With LDA, we obtain for a neutral Pt interstitial in Cs2PtI6 in Fm-3m (36-atom cell) (remark: doubtful) a calculated largest eigenvalue gap in the neighborhood of the Fermi level of 0.344 eV. Experiment gives undoped Cs2PtI6 (Fm-3m) a band gap of 1.3 eV (powder, experimental gap). Calculations on C substituting for N (site 1 of 6) in Y2Sc3AlN6 in Pm (1 in 12) with r2SCAN yield a calculated largest eigenvalue gap in the neighborhood of the Fermi level of 0.241 eV and a calculated HOMO-LUMO gap of 0.000 eV. With HSE06, we obtain for Ge substituting for Al (next to 2 As and 2 P) in Al₃PAs₂ in I4̄m2 (1 in 15) a calculated largest eigenvalue gap in the neighborhood of the Fermi level of 1.967 eV and a calculated HOMO-LUMO gap of 0.000 eV. Calculations on In substituting for Ga (site 2 of 2) in Ga₅Al₃As₈ (gallium aluminum arsenide) in P4̄m2 (1 in 20) with HSE06 yield a calculated largest eigenvalue gap in the neighborhood of the Fermi level of 1.763 eV and a calculated HOMO-LUMO gap of 1.763 eV. With HSE06, we obtain for In substituting for Mg (site 3 of 3) in Mg₃ZnO₄ (magnesium zinc oxide) in C2/m (1 in 12) a calculated largest eigenvalue gap in the neighborhood of the Fermi level of 3.419 eV and a calculated HOMO-LUMO gap of 0.000 eV. With GW (G0W0 from PBE), we obtain for tetragonal scheelite VBiO₄ a calculated largest eigenvalue gap in the neighborhood of the Fermi level of 3.577 eV and a calculated HOMO-LUMO gap of 3.577 eV. Calculations on Bi₂Ba₅OTe in P4/mmm with HSE06 yield a calculated largest eigenvalue gap in the neighborhood of the Fermi level of 0.998 eV and a calculated HOMO-LUMO gap of 0.998 eV. Calculations on Cu₂O₃ (copper oxide) in Fdd2 with HSE06 yield a calculated largest eigenvalue gap in the neighborhood of the Fermi level of 1.674 eV and a calculated HOMO-LUMO gap of 1.674 eV. Calculations on N substituting for C (next to 4 Si) in Ti₂Si₃C₅ in Imm2 (1 in 25) with r2SCAN+rVV10+SOC yield a calculated largest eigenvalue gap in the neighborhood of the Fermi level of 1.221 eV and a calculated HOMO-LUMO gap of 0.000 eV. With PBEsol, we obtain for the neutral H interstitial in ZrBaSiO₅ in C2/c (32-atom cell) a calculated largest eigenvalue gap in the neighborhood of the Fermi level of 1.629 eV and a calculated HOMO-LUMO gap of 1.629 eV. With DD-RSH-CAM, we obtain for a neutral Li vacancy (6-fold site) in Li₂CrCl₄ (lithium chromium chloride) in C2/c (28-atom cell) (remark: not the ground state; doubtful) a calculated largest eigenvalue gap in the neighborhood of the Fermi level of 4.414 eV. Calculations on Sb substituting for Se (3-fold site) in LaCuSe₂ (lanthanum copper selenide) in P2₁/c (1 in 16) with HSE06 yield a calculated largest eigenvalue gap in the neighborhood of the Fermi level of 1.205 eV and a calculated HOMO-LUMO gap of 0.000 eV.